Simulation summary

Compound, Space group, Case, measured, Functional, Remark, VBM depth below vacuum [eV]
2H-MoTe2, P63/mmc, "sheet, 3 layers", "MoTe2 (P63/mmc): ionisation energy = 4.9 eV ((0001) face, photoemission)", HSE06@PBE, -, 4.88
1T-HfS₂, "P3̄m1, trigonal", "2D sheet, 3 layers", -, HSE06@PBE, -, 6.85
GaAs, -, "(110) film, about 8 Å thick, with Sb for the outermost As", -, LDA, -, 4.69
SnLi₂N₂(112̄0), "P3̄m1, trigonal", 9.8 Å film, -, rVV10, -, 4.56
M'-YTaO4, P2/c, "(010) surface, 16.6 Å film", -, HSE06@PBE, -, 8.79
2H-SiC, P63mc, "(10-10) surface, 10.7 Å film, hydrogen-capped", -, PBE, -, 4.98
β-GaS, -, "2D sheet, 2 layers", GaS (P63/mmc): ionisation energy = 6.5 eV (ultraviolet photoemission in ultrahigh vacuum), LDA, -, 6.18
Sn₂SSe(112̄0), "R3̄m, rhombohedral", 4.1 Å film, -, r2SCAN, -, 5.06
ferroelectric orthorhombic ZrO₂(100), -, 5.3 Å film, -, optB88-vdW, -, 7.33
orthorhombic PbF₂(010), -, 7.7 Å film, -, PBEsol, -, 6.61
AlLuO₃(112̄0), "R3c, rhombohedral", 7.9 Å film, -, PBE+D4, -, 6.11
cubic diamond (C), -, "(111)-oriented surface, 14.4 Å film, hydrogen-capped", -, RPBE+D3, -, 3.40
gamma-InSe, R3m, "sheet, 2 layers", -, PBE+D3, -, 5.63
AlSb, F-43m, "(110) surface, 17.5 Å film", ionisation energy = 5.22 eV ((110) face), PBEsol, -, 4.85
epsilon-GaTe, P-6m2, "sheet, 3 layers", GaTe (C2/m): ionisation energy = 4.95 eV, PBEsol+D3, -, 4.66
KSbS₂(001), "C2/c, monoclinic", 5.8 Å film, -, PBEsol, -, 4.86
tetragonal SrHfO3, I4/mcm, "(100) surface, 5.8 Å film", -, PBE, -, 5.30
N-phase NbNaO₃(112̄0), -, 8.2 Å film, -, LDA, -, 6.97
InAs, -, "film with its surfaces parallel to the (110) planes, about 9 Å thick, with Sb for the outermost As", -, PBE, -, 4.45
W₄SeS₇, "R3m, rhombohedral", "2D sheet, 1 layer", -, PBE+D3(BJ), doubtful, 5.70
Sn₂HfSe₆, "C2/m, monoclinic", "2D sheet, 2 layers", -, optB88-vdW, -, 6.05
AlN, Fm-3m, "(001) surface, 8.1 Å film", "AlN (P63mc): ionisation energy = 9.5 eV (air-exposed epitaxial film, unchanged after sputter and anneal, synchrotron ARUPS)", PBE, -, 4.80
MoWSe₄, "C2/m, monoclinic", "2D sheet, 1 layer", -, LDA, -, 5.49
PbCaTe₂, -, "film with its surfaces parallel to the (112̄0) planes, about 9 Å thick ({110} on the underlying cubic axes), with S for the outermost Te", -, HSE06@PBE, -, 4.89
cassiterite (SnO₂), -, "(001)-oriented surface, 4.8 Å film", SnO2 (P42/mnm): ionisation energy = 8.6 eV, r2SCAN, -, 6.50
GaNaSe₂(101), "I4/mcm, tetragonal", 7.4 Å film, -, optB88-vdW, -, 5.41
Sn₃GeTeS₃Se₄, -, 2D sheet, -, LDA, -, 5.96
Ti₃ZrO₈(010), "Cmmm, orthorhombic", 9.8 Å film, -, HSE06, -, 8.12
Hg₂SSe(112̄0), "P3m1, trigonal", 6.4 Å film, -, PBEsol, -, 5.66
alpha-Ga₂O₃(0001), -, 9.0 Å film, -, WC, -, 6.97
AlScN₂, -, "film with its surfaces parallel to the (110) planes, about 8 Å thick ({100} on the underlying cubic axes), with Ga for the outermost Sc", -, LDA, -, 5.17
antifluorite Na2S, Fm-3m, "(111) surface, 11.3 Å film", -, r2SCAN, -, 4.18